DFT results

We ran PBEsol on Ga4AlP4As in R3m and found that its atomic volume is 20.7 Å3/atom. We ran LDA on Sn2Cd2Se3Te in P4/mmm and found that its atomic volume is 24.9 Å3/atom. We ran PET-OMAD-S (machine-learned potential) on stannite Cu2CdSiTe4 (+0.8% strain applied along the [110] axis) and found that its atomic volume is 27.5 Å3/atom. We ran rVV10 on Re2STe3 in P3m1 and found that its atomic volume is 24.4 Å3/atom. We ran GFN1-xTB (tight binding) on Sn5Ge4Si in Cm (+3% strain applied along the [010] axis) and found that its atomic volume is 28.2 Å3/atom. We ran PBE on HoCo3Ga2 in P6/mmm and found that its atomic volume is 14.8 Å3/atom. When Pb3SSeTe in P3m1 is calculated with LDA, the atomic volume is 28.1 Å3/atom. When PbCdTe2 in C2/m is calculated with PBEsol, the atomic volume is 30.1 Å3/atom. When Na2AgSbBr6 in Fm-3m is calculated with SevenNet-l3i5 (machine-learned potential), the atomic volume is 35.0 Å3/atom. We ran PBEsol on SnGeO4 in Pnc2 ((001) in-plane biaxial strain of -3%) and found that its atomic volume is 10.3 Å3/atom. We ran MACE-MPA-0 (machine-learned potential) on Sr2RuSnO6 in C2/m ((100) in-plane biaxial strain of -1%) and found that its atomic volume is 13.1 Å3/atom. When Mn16HgAl12 in I-43m is calculated with PBE, the atomic volume is 14.4 Å3/atom. When CeZr in R-3m ((0001) in-plane biaxial strain of +1.5%) is calculated with PBEsol, the atomic volume is 24.4 Å3/atom. We ran PET-OMat-S (machine-learned potential) on HgCd3S2Te2 in P3m1 and found that its atomic volume is 31.3 Å3/atom. When Nb3W3C2N4 in Cm (+0.75% biaxial strain in the (001) plane) is calculated with PBE, the atomic volume is 10.6 Å3/atom. As measured, unstrained Cs2CuNbSe4 (Fddd) has a volume of 33.39 Å³/atom (293 K, diffraction). When Cs2CuNbSe4 in Fddd (+3% uniaxial strain along [001]) is calculated with PET-OMat-S (machine-learned potential), the atomic volume is 36.1 Å3/atom. When WMoO6 in Amm2 is calculated with PBEsol, the atomic volume is 14.0 Å3/atom. When SiGa in P63mc (at 2 GPa) is calculated with PBEsol, the atomic volume is 20.2 Å3/atom. As measured, BaCl2 (Pnma) has a volume of 29.24 Å³/atom (diffraction). We ran PBEsol on orthorhombic BaCl2 in Pnma and found that its atomic volume is 28.5 Å3/atom. We ran PBEsol on Mn3C in Pnma and found that its atomic volume is 8.8 Å3/atom. When PtCoGeSi in P4mm is calculated with PBEsol, the atomic volume is 13.4 Å3/atom. When InGa3O6 in R3 (-1.5% strain applied along the [0001] axis) is calculated with PBEsol, the atomic volume is 10.3 Å3/atom. When HfTi2W3N6 in P3m1 is calculated with PET-OMat-S (machine-learned potential), the atomic volume is 10.3 Å3/atom. We ran PBEsol on Li4AlGa3O8 in P1 ((001) in-plane biaxial strain of -1.2%) and found that its atomic volume is 10.5 Å3/atom. We ran PET-OMat-S (machine-learned potential) on In2MoO6 in P-31m and found that its atomic volume is 12.2 Å3/atom. We ran LDA on IrCo in R-3m (+1.6% strain applied along the [11-20] axis) (remark: not the ground state) and found that its atomic volume is 12.2 Å3/atom. We ran PBEsol on zinc-blende SiGe in F-43m and found that its atomic volume is 21.2 Å3/atom. We ran PBEsol on InAl5Sb6 in C222 and found that its atomic volume is 30.1 Å3/atom. When GaB5N4P2 in Amm2 is calculated with GFN1-xTB (tight binding), the atomic volume is 12.8 Å3/atom. When Ta2O4Se in C2/m (at 6 GPa) is calculated with MACE-MPA-0 (machine-learned potential), the atomic volume is 20.3 Å3/atom. When Zr4CN3 in Pm-3m is calculated with PET-OMat-S (machine-learned potential), the atomic volume is 12.4 Å3/atom. When BAlSb2 in R3m is calculated with PBEsol, the atomic volume is 23.4 Å3/atom.